Computed values

Task: estimate the r2SCAN meta-GGA result for YZnPS (P3m1) (temperature: 300).
Answer: κ_L along the highest-κ direction at 300 K (r2SCAN, BTE) 8.62 W/(m·K), isotopically pure average lattice thermal conductivity at 300 K (r2SCAN, BTE) 8.36 W/(m·K), four-phonon scattering fraction for heat-carrying modes at 300 K from the Boltzmann transport equation with r2SCAN 6 % and κ-weighted median phonon MFP (r2SCAN, BTE, 300 K) 78.2 nm

Q: What does r2SCAN meta-GGA give for Ba3 O9 Tm2 U1 (C2/c)?
A: The ρ_calc is 7.83 g/cm3 and the ΔE vs. competing phases is -31 meV/atom.

Q: What does r2SCAN meta-GGA give for K1 P3 Rb1 (Fmmm)?
A: The net magnetic moment μ is 0.00 μB/atom.

Q: What does PET-OMAD, Reuss's bound at 300 K (on a structure that the potential relaxed and DFT didn't) give for Hg1 Pd3 Se2 Tl1 (R-3m)?
A: The Reuss-averaged bulk modulus B_R at 300 K (ML potential) is 62 GPa.

Task: estimate the r2SCAN meta-GGA result for Au1 Pb2 (I4/mcm).
Answer: volume per atom 26.2 Å^3/atom
Measurements on it find a volume of 25.13 Å³/atom (diffraction).

Task: estimate the r²SCAN+rVV10 result for Br1 Cl2 Cs1 Sn1 (P4/mbm).
Answer: volume per atom 34.5 Å^3/atom

Task: estimate the GW (G₀W₀@r²SCAN) result for Ag2AlBSe4 (I-4).
Answer: computed E_gap 2.61 eV

Q: What does r²SCAN+rVV10 give for Cd2 Hg2 Sr1 (I4/mmm)?
A: The CIELAB chroma is 6, the lightness index L* is 82, the a* (CIE 1976 L*a*b*) is -6, the color coordinate b* is 0.00, the minimum plasma frequency over polarization directions is 6.29 eV and the solar absorptance of a flat surface is 28 %.